DFT results

## titanium molybdenum silicide (TiMo₂Si₆) (C222)
GGA-PBEsol results
density of states within about 0.2 eV of the Fermi level: 0.390 states/eV per atom

## Ni3TeO6-type ScMn₂SbO₆
LDA results
remark: not the ground state; doubtful: it includes the strain energy of another functional's geometry
energy of formation: -2.10 eV per atom

## HfSeTe, atomically thin sheet, under an in-plane biaxial strain of +3.6%
GGA-PBE results
energy relative to the unstrained cell: 19.63 meV/atom
mean in-plane stress, positive in tension: 2.010 N/m

## MnRuCo₂Pt₂Ni₂ (P4/mmm), under biaxial strain of -1.2% in the (001) plane
GGA-PBE results
lattice constant a: 3.734 Å
lattice constant c: 14.63 Å
density: 12.72 g/cm³
mean distance to the nearest neighbour: 2.538 Å
shortest distance from Ru to its first shell of neighbours: 2.462 Å
longest distance from Ru to its first shell of neighbours: 2.763 Å

## intermetallic Co₄Pd₃Ni (Amm2), under biaxial strain of -2% in the (001) plane
GGA-PBEsol results
density of states within about 0.2 eV of the Fermi level: 0.984 states/eV per atom
spin polarisation near the Fermi level: -70.02 %
largest spin moment on one atom: 1.805 μB
mean in-plane stress, positive in tension: -7.446 GPa

## Tl₃SbTe₃ (R3m), [11̄00]–[0001] shear strain: +3%
GGA-PBE results
mean electron mass: 0.20 electron masses

## 2H-CuGaO₂ (P6₃/mmc), under biaxial strain of -1% in the (0001) plane
PET-OMAD-S (machine-learned potential) results
lowest optical phonon at the zone centre (negative if imaginary): 47.74 cm⁻¹

## Ge7Si3 (R3m), +1.6% biaxial strain in the (10-10) plane
GGA-PBE results
energy relative to the unstrained cell: 5.635 meV/atom
mean in-plane stress, positive in tension: 2.408 GPa

## Mg3N2O8 (P21/c)
mBJ results
remark: doubtful
hole mass (harmonic mean over directions): 8.486 m_e

## lithium gold molybdenum chloride (LiAuMoCl₆) (R3)
rev-vdW-DF2 results
density of states within about 0.2 eV of the Fermi level: 0.550 states/eV per atom
spin polarisation near the Fermi level: 100 %
largest spin moment on one atom: 1.655 μB

## Ge₃Si₃N₈ (R3), [0001]–[112̄0] shear strain: +3%
GGA-PBEsol results
mean distance to the nearest neighbour: 1.765 Å
shortest distance from Si to its first shell of neighbours: 1.729 Å
longest distance from Si to its first shell of neighbours: 1.789 Å

## cubic double perovskite Cs₂AgInBr₆, at a pressure of 4.5 GPa
PET-MAD-S 1.6 (machine-learned potential) results
remark: without LO-TO splitting
top optical phonon: 218 cm⁻¹

## vanadium tungsten oxide (VWO₅) (I4mm)
r²SCAN results
energy of formation: -2.23 eV per atom

## YIn2AlO6 (R3)
GGA-PBEsol results
shear modulus (Hill average): 72.60 GPa
Young's modulus (Hill average): 189.6 GPa
elastic constant C11: 307.9 GPa
elastic constant C12: 155.0 GPa
elastic constant C13: 100.9 GPa

## molybdenum sulfide (MoS₂), atomically thin sheet, at the lattice parameters of MoSe₂
GGA-PBEsol results
mean distance to the nearest neighbour: 2.421 Å
height between the outermost atoms: 3.034 Å
mean distance from the S site to its 3 nearest neighbours: 2.421 Å

## Cu3Au-type TiPt₃
LDA results
volume: 14.5 Å³ per atom
expt.: volume 14.80 Å³/atom (diffraction)

## alpha-quartz GeO2 (P3221), +2% biaxial strain in the (0001) plane
LAK results
remark: doubtful
hole mass (harmonic mean over directions): 4.273 m_e

## intermetallic Ti₂PdCu (Pmm2)
MACE-MPA-0 (machine-learned potential) results
energy of formation: -0.30 eV per atom

## silver cadmium indium antimonide (AgCdInSb₂) (Cmc2₁)
SCAN results
density of states within about 0.2 eV of the Fermi level: 0.353 states/eV per atom

## Sc4GaN5 (R-3m)
PET-OMAD-S (machine-learned potential) results
remark: without LO-TO splitting
top optical phonon: 661 cm⁻¹

## altaite (PbTe), uniaxial strain ε = +0.5% along [001]
HSE03 results
theoretical smallest direct gap: 1.093 eV
expt.: unstrained PbTe (rocksalt, Fm-3m): smallest direct gap 0.32 eV (300 K)

## LiCaAlF6 (P312)
r²SCAN+D3(BJ) results
remark: doubtful: it includes the strain energy of another functional's geometry
energy of formation: -3.86 eV per atom

## Pb2SnTiO6 (P4/mmm)
r²SCAN results
volume: 12.9 Å³ per atom

## TiMo (Cmmm), +1% biaxial strain in the (001) plane, other dimensions held
PET-OMat-S (machine-learned potential) results
energy relative to the unstrained cell: 3.612 meV/atom
mean in-plane stress, positive in tension: 3.550 GPa

## zinc-blende GaP (F-43m)
GGA-PBE results
bulk modulus: 74 GPa
expt.: bulk modulus 88.7 GPa

## indium gallium aluminum nitride (In₂GaAlN₄) (P3m1), under biaxial strain of -0.5% in the (0001) plane
GFN1-xTB (tight binding) results
energy relative to the unstrained cell: 0.331 meV/atom
mean in-plane stress, positive in tension: -0.745 GPa

## barium strontium telluride (Ba₃SrTe₄) (Pm3̄m), uniaxial strain ε = -1% along [110]
GGA-PBEsol results
volume: 40.4 Å³ per atom

## layered LiCoO₂ (R3̄m)
SevenNet-0 (machine-learned potential) results
volume: 8.2 Å³ per atom
expt.: volume 8.06 Å³/atom (diffraction)

## Mo₄S₃Te₅ (Cm)
r²SCAN+rVV10 results
hole mass (harmonic mean over directions): 1.866 m_e

## bismuth sulfide (BiS₃) (R3m)
PBE+D4 results
volume: 24.1 Å³ per atom

## Al3AsBi2 (P3m1)
LDA results
lowest optical phonon at the zone centre (negative if imaginary): 34.05 cm⁻¹

## CaMgOS (R3m)
HSE06@PBE results
theoretical band gap: 3.30 eV